Task: estimate the PBEsol result for NbSiC$_{2}$ (space group R3m, rhombohedral) (uniaxial strain ∥ [1$\bar{1}$00]: +0.75%).
Answer: unit-cell edge length c 16.54 angstrom, crystal density 4.944 g/cm³, average nearest-neighbor distance 1.956 angstrom, shortest Nb–neighbor distance in the first coordination shell 2.041 angstrom, longest Nb–neighbour distance in the first coordination sphere 2.156 angstrom and mean ε$_{trans}$ -0.181 %

Q: What does PBE give for Fe$_{3}$Co$_{2}$Pt (space group Imma, orthorhombic) (biaxially strained by +1% in the (001) plane)?
A: The longest Co–neighbour distance in the first coordination sphere is 2.820 angstrom and the perpendicular strain ε$_{⊥}$ along the (001) normal is -1.063 %.

Task: estimate the PBE result for wurtzite ZnO (space group P63mc) (+2% uniaxial strain along [11-20]).
Answer: lowest Γ-point phonon frequency excluding acoustic modes (imaginary reported as negative) 90.20 1/cm

Q: What does PBEsol give for ordered GeTe$_{0.5}$Se$_{0.5}$ (space group R3m, rhombohedral)?
A: The CBM effective mass is 0.33 m_0.

Q: What does Buckingham (force field) give for titanium(IV) oxide(B) ((001)-plane biaxial strain: +3%, cell clamped out of plane)?
A: The ΔE vs. the undeformed cell is 25.88 meV per atom and the mean biaxial stress (tension positive) is 10.56 GPa.

Task: estimate the r²SCAN result for an atomically thin sheet of stannic sulfide (SnS$_{2}$).
Answer: ionization potential (IP) 7.15 eV

Q: What does PBE0@PBE give for a sheet of WMoTe4?
A: The calculated band gap is 2.25 eV.

Q: What does PBE give for TiVO$_{4}$ (space group P2$_{1}$/m, monoclinic)?
A: The volume per atom is 16.4 Å³ per atom.

Q: What does GW (G0W0@LDA) give for wurtzite CuI (space group P63mc)?
A: The calculated minimum direct energy gap is 1.953 eV.
As measured, CuI (F-43m) has a band gap of 2.95 eV.

Task: estimate the GFN1-xTB (tight binding) result for cubic boron monophosphide (biaxially strained by -3% in the (001) plane).
Answer: ΔE vs. the undeformed cell 24.36 meV per atom and mean biaxial stress (tension positive) -11.37 GPa

Task: estimate the revPBE+D3(BJ) result for hexagonal trilithium antimonide.
Answer: volume per atom 17.4 Å³ per atom
In experiments on Li3Sb (P63/mmc), the volume is 19.88 Å³/atom (diffraction).

Task: estimate the optB86b-vdW result for ordered NbSSe$_{0.5}$Te$_{0.5}$ (space group P3m1, trigonal) (P3m1 ordering, 27% unlike pairs) (remark: doubtful: it includes the strain energy of another functional's geometry).
Answer: relative energy vs. the P3m1 ordering with 23% heteroatomic pairs -4.444 meV per atom